First-principles data

According to LDA+SOC, rocksalt HfN (Fm-3m, cubic) ((001)-plane biaxial strain: -1.5%, cell clamped out of plane) has a density of states N(E) averaged over approximately E_F ± 0.2 eV of 0.289 states/eV per atom and a mean Fermi velocity ⟨v_F⟩ of 11.05 10⁵ m/s.
At the r²SCAN level, Hf3Zr3C4 (P3m1) shows a density of states N(E) averaged over approximately E_F ± 0.2 eV of 0.228 states/eV per atom.
According to GGA-PBEsol, NbMo2CN2 (P-6m2, hexagonal) ((11-20)-plane biaxial strain: +0.5%) has a density of states N(E) averaged over approximately E_F ± 0.2 eV of 0.296 states/eV per atom, an energy relative to the unstrained structure of 1.239 meV per atom and a mean in-plane stress σ_∥ (positive = tensile) of 4.064 GPa.
At the GGA-PBE level, LiZrIr2 (Fm-3m, cubic) (2 GPa) shows a density of states N(E) averaged over approximately E_F ± 0.2 eV of 0.480 states/eV per atom and a mean Fermi velocity ⟨v_F⟩ of 6.856 10⁵ m/s.
At the GGA-PBEsol level, MnCo2 (P-3m1, trigonal) (+2% [1-100] uniaxial strain) shows a density of states N(E) averaged over approximately E_F ± 0.2 eV of 1.581 states/eV per atom, a mean Fermi velocity ⟨v_F⟩ of 2.790 10⁵ m/s, an energy relative to the unstrained structure of 5.226 meV per atom and a uniaxial stress (+ tensile, − compressive) of 8.370 GPa.
According to r2SCAN+rVV10, PtPd3Si4 (R3, rhombohedral) (with the lattice vectors of PtNi3Si4) has a density of states N(E) averaged over approximately E_F ± 0.2 eV of 0.326 states/eV per atom.
At the r²SCAN level, Li3SeS2 (P4/mmm, tetragonal) (5 GPa) shows a density of states N(E) averaged over approximately E_F ± 0.2 eV of 0.257 states/eV per atom.
At the revPBE level, TaPtS2Se2 (P-3m1, trigonal) shows a density of states N(E) averaged over approximately E_F ± 0.2 eV of 0.338 states/eV per atom.
At the rev-vdW-DF2 level, MoReSe2Te2 (P3m1, trigonal) shows a density of states N(E) averaged over approximately E_F ± 0.2 eV of 0.612 states/eV per atom.
According to r²SCAN, CaAg (Cmcm) has a density of states N(E) averaged over approximately E_F ± 0.2 eV of 0.563 states/eV per atom, a mean Fermi velocity ⟨v_F⟩ of 5.855 10⁵ m/s and a melting temperature T_m of 921.2 K. Experiment gives it a melting point of 939 K.
According to GGA-PBEsol, Co5Ge2Si3 (P4/mmm) has a density of states N(E) averaged over approximately E_F ± 0.2 eV of 0.626 states/eV per atom, a DOS spin polarization near E_F of -25.58 % and a maximum site-projected spin moment of 0.560 μB.
At the GGA-PBE level, NiZnSn8 (C222, orthorhombic) ((100)-plane biaxial strain: -0.75%) (remark: doubtful) shows a density of states N(E) averaged over approximately E_F ± 0.2 eV of 0.507 states/eV per atom.